Simulation summary

When Ru2CoPdSi8 (ruthenium cobalt palladium silicide) (R3m, #160) is calculated with DFT (PBEsol), the ρ is 5.695 g/cm³, the nearest-neighbor distance averaged over all atoms is 2.373 Å, the lattice constant a is 3.786 Å, the c is 41.72 Å and the mean distance between the palladium site and the 8 closest atoms is 2.498 Å.
When AlB2-type BaGa2 (P6/mmm) is calculated with PET-OMat-S (machine-learned potential), the wavenumber of the lowest-lying optical phonon at the Brillouin zone centre (negative if imaginary) is 63.92 cm-1.
We ran DFT (r2SCAN) on Sr2FeNbO6 (strontium iron niobium oxide) (P4/mmm, #123) (+4.5% equibiaxial strain in (110)) and found that its volume is 13.4 A^3/atom.
When a sheet of ZrTe2 (zirconium telluride) (biaxial strain ε∥ = +1.5%) is calculated with DFT (r2SCAN), the calculated band gap is 0.00 eV.
We ran r²SCAN+D4 on Cs2O6IBr (Cm, #8) (-3% equibiaxial strain in (001)) and found that its calculated band gap is 3.20 eV.
We ran PET-MAD-S 1.6 (machine-learned potential) on OsRuAs4 (osmium ruthenium arsenide) (P2/m, #10) (uniaxially strained by -0.75% along [001]) and found that its elastic strain energy is 0.992 meV/atom and its uniaxial stress (+ tensile, − compressive) is -2.521 GPa.
We ran SCAN on Ba2CuSe3 (barium copper selenide) (P-6, #174) (remark: doubtful: it includes the strain energy of another functional's geometry) and found that its formation energy from the elements is -1.19 eV per atom.
When SnReSeTe3 (P3m1, #156) is calculated with DFT (LDA), the D(E) averaged from about 0.2 eV below to about 0.2 eV above EF is 0.669 states/eV per atom.
We ran GFN1-xTB (tight binding) on Co3IrSi8 (cobalt iridium silicide) (Cmmm, #65) (external pressure of 4 GPa) and found that its volume is 14.0 A^3/atom.
When SiSn (C2/m) is calculated with DFT (r2SCAN), the bulk elastic modulus is 64 GPa.
We ran PBE+SOC on rocksalt MgS (Fm-3m, #225) and found that its Poisson's ratio (Voigt–Reuss–Hill average) is 0.217, its longitudinal wave velocity of the polycrystalline aggregate is 7.413 km s⁻¹, its vt (polycrystal) is 4.458 km s⁻¹ and its θD from the mean sound velocity is 562.1 K.
We ran DFT (PBE) on EuNi2As2 (europium nickel arsenide) (I4/mmm, #139) and found that its ρ is 8.132 g/cm³, its nearest-neighbor distance averaged over all atoms is 2.539 Å, its lattice constant a is 4.109 Å, its c is 10.14 Å and its mean distance between the nickel site and the 4 closest atoms is 2.372 Å. In experiments on it, a = 4.114, c = 10.091 Å (tetragonal ThCr2Si2-type, single crystal, 300 K, diffraction).